Q: What does GFN1-xTB (tight binding) give for Pb4Te3Se in Pm-3m?
A: The cell volume per atom is 29.2 Å3/atom.

Q: What does r2SCAN meta-GGA give for rocksalt YAs in Fm-3m (remark: doubtful)?
A: The EPC constant λ is 0.088 and the electron mean free path λ (300 K) is 32.28 nm.

Task: estimate the PW91 result for rock-salt NaBr in Fm-3m.
Answer: cell volume per atom 27.4 Å3/atom
In experiments on NaBr (Fm-3m), the volume is 26.64 Å³/atom (diffraction).

Q: What does DFT (PBEsol) give for Ca3CdO4 in Pm-3m?
A: The calculated bandgap energy is 1.16 eV.

Q: What does r2SCAN meta-GGA give for Nb<sub>2</sub>Si in P-3m1?
A: The elastic tensor component C<sub>13</sub> is 127.0 GPa, the elastic tensor component C<sub>33</sub> is 263.9 GPa, the elastic tensor component C<sub>44</sub> is 70.88 GPa, the direction-averaged ω<sub>p</sub> is 5.141 eV, the ħω_p,ab is 5.476 eV and the c-axis Drude plasma frequency is 4.393 eV.

Task: estimate the DFT (PBEsol) result for Hf<sub>2</sub>Ge in I4/mcm (under 6 GPa pressure).
Answer: density of states N(E) averaged over approximately E<sub>F</sub> ± 0.2 eV 0.381 states/eV per atom, direction-averaged ω<sub>p</sub> 3.864 eV, ħω_p,ab 3.025 eV, c-axis Drude plasma frequency 5.146 eV, ρ<sub>0λ</sub> averaged over transport directions 17.42 10⁻¹⁶ Ω m² and ab-plane ρ × λ 25.79 10⁻¹⁶ Ω m²

Task: estimate the DFT (PBEsol) result for NaZnSb in P4/nmm (+2% biaxial strain in the (001) plane).
Answer: strain perpendicular to the (001) plane -1.541 %

Task: estimate the r2SCAN meta-GGA result for Mo<sub>3</sub>ZrN<sub>4</sub> in P-6m2.
Answer: cell volume per atom 10.5 Å3/atom

Q: What does DFT (PBE) give for SnAl2C2 in P-3m1 (remark: doubtful: it includes the strain energy of another functional's geometry)?
A: The ΔE<sub>f</sub> is 0.37 eV per atom.

Q: What does DFT (PBEsol) give for HfNbSi2 in P4/mmm?
A: The cell volume per atom is 17.5 Å3/atom.

Task: estimate the AM05 result for K<sub>4</sub>HI<sub>3</sub> in Pm-3m.
Answer: ΔE<sub>f</sub> -1.29 eV per atom

Q: What does HSE06@PBE give for BaBe<sub>2</sub>N<sub>2</sub> in I4/mcm (using the SrBe<sub>2</sub>N<sub>2</sub> cell parameters)?
A: The calculated bandgap energy is 2.36 eV.